Simulation summary

PBE+D3(BJ) predicts that ordered AlAs0.25Sb0.75 (P-43m) has a volume per atom of 27 Å³/atom. PET-MAD-S 1.6 (machine-learned potential) gives NaLaZn4P4 (P2/m) a volume per atom of 20 Å³/atom. GGA-PBE gives NbWSi4 (Cmmm) a volume per atom of 14 Å³/atom. rVV10 predicts that ScGe2SbSe5 (P3m1) has a volume per atom of 25 Å³/atom. PBE+D3(BJ) predicts that WMoS2Se2 (Cm) has a volume per atom of 19 Å³/atom. Experiment gives LaSO (Cmce) a volume of 19.43 Å³/atom (diffraction). r2SCAN+D3(BJ) predicts that LaSO (Cmce) has a volume per atom of 19 Å³/atom. PET-OMat-S (machine-learned potential) predicts that Sc3B2Al3N8 (Pm) has a volume per atom of 11 Å³/atom. DFT-LDA predicts that Fe2Te3Se (Pm) has a volume per atom of 19 Å³/atom.